Calculated properties

[HSE06] LiAlSe2 in P-3m1: calculated VBM–CBM gap = 2.64 eV [expt.: LiAlSe2 (Pna21): band gap = 3.6 eV (powder, optical band gap)]